Calculated properties

With HSE06, we obtain for ZnPb2SeTe2 (space group P3m1, No. 156) (under 6 GPa pressure) a computed bandgap energy of 0.00 eV. With WC, we obtain for a nanosheet of Sb2SeTe2 (remark: doubtful) an E_vac − E_CBM of 4.15 eV. Calculations on NbTiSi4 (space group C2/m) with WC yield a density of states N(E) averaged over approximately E_F ± 0.4 eV of 0.406 states/eV per atom. Measurements on InSb (Immm) find a = 3.18 Å (synchrotron X-ray diffraction, on the paper's own axes). Measurements on unstrained InSb (zinc blende, F-43m) find a density of 5.74 g/cm³ (solid at melting point). With PBEsol, we obtain for indium antimonide (InSb) (space group Immm, No. 71) (ε_biax = -1% in the (100) plane) an a of 3.194 angstrom, a b-axis lattice constant of 5.509 angstrom, a lattice parameter c of 5.930 angstrom, a crystal density of 7.530 g/cc, an average nearest-neighbor distance of 2.965 angstrom and a shortest Sb nearest-neighbour distance of 2.965 angstrom. With r²SCAN, we obtain for BAlN2 (space group P3m1, No. 156) (remark: doubtful: it includes the strain energy of another functional's geometry) an energy relative to the C2 phase of 139.4 meV per atom. Experiment gives unstrained BaTiO3 (P4mm) a volume of 12.86 Å³/atom (diffraction). Calculations on tetragonal perovskite barium titanate (uniaxially strained by +2% along [100]) with r²SCAN yield a cell volume per atom of 13.0 Å3/atom. With r²SCAN, we obtain for WAl (space group P3m1, No. 156) a density of states N(E) averaged over approximately E_F ± 0.2 eV of 0.580 states/eV per atom. With WC, we obtain for AlAgAu (space group R3m, No. 160) (applied [0001]–[11-20] shear of +2.4%) a density of states N(E) averaged over approximately E_F ± 0.2 eV of 0.251 states/eV per atom and a mean carrier speed at the Fermi energy of 10.48 10⁵ m/s. Calculations on In2AuSb3 (space group Imm2) with PET-OMat-S (machine-learned potential) yield a bulk elastic modulus of 40 GPa. With PBE, we obtain for ordered ZnS0.5Se0.5 (space group P-4m2, No. 115) an a of 3.954 angstrom, a lattice parameter c of 5.588 angstrom, a crystal density of 4.596 g/cc, an average nearest-neighbor distance of 2.400 angstrom, a shortest S nearest-neighbour distance of 2.379 angstrom and a longest S–X distance (X = first-shell neighbor) of 2.379 angstrom. Calculations on NiPtTi (space group Imm2, No. 44) with PET-OMat-S (machine-learned potential) yield a Voigt–Reuss–Hill shear modulus of 61.05 GPa, a Hill-averaged Young's modulus of 165.3 GPa, a ν_H of 0.354, an aggregate compressional wave velocity V_P of 4.754 km s⁻¹, a polycrystalline transverse sound velocity of 2.261 km s⁻¹ and an elastic Debye temperature θ_D of 314.3 K. With PET-OMat-S (machine-learned potential), we obtain for In4SbAlAs5P (space group Cm, No. 8) a bulk elastic modulus of 45 GPa. With EAM (force field), we obtain for AlPtCo2 (space group Pmmm, No. 47) a Voigt–Reuss–Hill shear modulus of 53.35 GPa, a Hill-averaged Young's modulus of 144.8 GPa, a ν_H of 0.357, an aggregate compressional wave velocity V_P of 4.734 km s⁻¹, a polycrystalline transverse sound velocity of 2.231 km s⁻¹ and an elastic Debye temperature θ_D of 316.6 K. With PET-OMAD-S (machine-learned potential), we obtain for ordered Ga2Se1.5Te1.5 (space group C2, No. 5) a Voigt–Reuss–Hill shear modulus of 17.69 GPa, a Hill-averaged Young's modulus of 43.03 GPa, a ν_H of 0.216, an aggregate compressional wave velocity V_P of 3.008 km s⁻¹, a polycrystalline transverse sound velocity of 1.810 km s⁻¹ and an elastic Debye temperature θ_D of 197.2 K. Calculations on HfZrTi2O8 (space group Pmm2) (+3.6% uniaxial strain along [001]) with PBEsol yield a cell volume per atom of 12.8 Å3/atom. Calculations on ordered W0.5Mo0.5S1.5Se0.5 (space group P3m1, No. 156) (under 2 GPa pressure) with PBE+D3(BJ) yield a (V − V_0)/V_0 of -3.277 %. With PBEsol, we obtain for Sn2Ag3Ni3 (space group Pm, No. 6) (remark: doubtful: it includes the strain energy of another functional's geometry) a heat of formation of -0.01 eV/atom. With SevenNet-0 (machine-learned potential), we obtain for SnCuAg2 (space group Pmm2, No. 25) a cell volume per atom of 17.8 Å3/atom. Experimentally, MoN (P63mc) has a volume of 10.01 Å³/atom (diffraction). With r²SCAN, we obtain for delta-molybdenum mononitride (space group P63mc, No. 186) a cell volume per atom of 10.1 Å3/atom. Calculations on GaInO3 (space group R3c, No. 161) (ε_biax = +0.8% in the (0001) plane) with PET-MAD-S 1.6 (machine-learned potential) yield a lowest optical-branch frequency at the BZ center (negative for an imaginary mode) of 141.9 1/cm. Experiment gives unstrained CrSi (P213) a volume of 12.33 Å³/atom (diffraction). With r²SCAN, we obtain for FeSi-type chromium monosilicide (ε_biax = +1% in the (001) plane) a cell volume per atom of 12.0 Å3/atom. Calculations on SnZrHf2S8 (space group P2/m, No. 10) (ε_biax = +1.2% in the (001) plane) with PBE+D3(BJ) yield a longest Hf–X distance (X = first-shell neighbor) of 2.563 angstrom and an ε_zz (z normal to the (001) plane) of -0.626 %. Calculations on cesium silver antimony iodide (Cs2AgSbI6) (space group P4/mmm, No. 123) (ε_biax = +1.2% in the (100) plane) with SevenNet-l3i5 (machine-learned potential) yield an E(ε) − E(0) of 1.369 meV per atom and a mean biaxial stress (tension positive) of 0.392 GPa. With PBE, we obtain for delta-tungsten mononitride (space group P-6m2, No. 187) ((11-20) plane strained biaxially by -1.5%, remaining dimensions unchanged) (remark: without LO-TO splitting) a highest phonon wavenumber at q = 0 (without LO–TO splitting) of 500 1/cm.